First-principles data

- HfSnSi₂O₈ in I4̄m2, -2.4% biaxial strain in the (001) plane: MACE-MPA-0 (machine-learned potential) (remark: without LO-TO splitting) ω_max(Γ) 1005 cm-1
- arsenolite (As2O3) in Fd-3m: DFT (LDA) (remark: without LO-TO splitting) ω_max(Γ) 712 cm-1; vs measured: As2O3 (P21/c): highest zone-centre phonon 814 cm⁻¹ (Raman)